Computed values

Heusler ScAu₂Al was studied in SCAN, where its computed band gap E_g equals 0.00 eV. As measured, it has a band gap of 0 eV (a metal, no gap). Al2Si2O7 [C2/m] was studied in HSE06 hybrid DFT, where its computed band gap E_g equals 7.33 eV. Hf3Zr2S6Se4 [P3m1] (at 2 GPa) was studied in r2SCAN+rVV10, where its computed band gap E_g equals 0.43 eV. PdIn2 [I4/mcm] was studied in DFT-LDA, where its computed band gap E_g equals 0.00 eV. Within HSE06 hybrid DFT, La3P2O [Immm] is found to have a computed band gap E_g of 0.00 eV. orthorhombic ZrCoZn [Cmcm] (-0.8% [001] uniaxial strain) was studied in HISS, where its computed band gap E_g equals 0.00 eV. Within DFT-LDA, PdPt5Ag2 [Immm] (+0.8% uniaxial strain along [001]) is found to have a computed band gap E_g of 0.00 eV. trigonal MgAl₂ZrO₆ [P3̄m1] was studied in B1WC, where its computed band gap E_g equals 3.12 eV. Within HSE06 hybrid DFT, monoclinic MgZn₂PBr₃ [Pm] is found to have a computed band gap E_g of 2.81 eV. Within optB88-vdW, orthorhombic CaMnAgGe₂ [F222] is found to have a computed band gap E_g of 0.00 eV. tetragonal PdNiGa₂ [P4/mmm] was studied in DFT (PBEsol), where its computed band gap E_g equals 0.00 eV. Within B3LYP, Li3F2Cl [P-3m1] is found to have a computed band gap E_g of 6.41 eV. Within GW (G0W0 from HSE06), K3Ta2NbO9 [P-3m1] is found to have a computed band gap E_g of 3.48 eV. La2Ru3Co [R-3m] was studied in BEEF-vdW, where its computed band gap E_g equals 0.00 eV. Within MS-PBEl, SrGaAlSe4 [P4/nbm] is found to have a computed band gap E_g of 2.15 eV. monoclinic Rb₂CaThO₄ [P2/m] (under biaxial strain of +2.4% in the (010) plane) was studied in HISS, where its computed band gap E_g equals 5.13 eV. Within vdW-DF-cx, tetragonal HfZr₂Al [P4/mmm] is found to have a computed band gap E_g of 0.00 eV. Within r2SCAN meta-GGA, tetragonal Pt₂Au [I4/mmm] is found to have a computed band gap E_g of 0.00 eV. cubic MnGa [P2₁3] was studied in HSE06 hybrid DFT, where its computed band gap E_g equals 0.00 eV. Within HSE06 hybrid DFT, monoclinic K₂Na₂SnO₄ [C2/m] is found to have a computed band gap E_g of 2.72 eV. Within HSE06 hybrid DFT, hexagonal Cd₂Al [P6̄2m] (in the unit cell of Ag₂Al) is found to have a computed band gap E_g of 0.00 eV. Within HSE06 hybrid DFT, orthorhombic ordered Ga₀.₇₅Al₀.₂₅P₀.₂₅As₀.₇₅ [Pmm2] (under biaxial strain of +3% in the (001) plane, other dimensions fixed) is found to have a computed band gap E_g of 1.39 eV. Within SCAN, BaSr2Tl3S3Cl3 [Cm] is found to have a computed band gap E_g of 3.03 eV. Within DFT (PBEsol), orthorhombic CrPt₄Pd [Pmmm] is found to have a computed band gap E_g of 0.00 eV.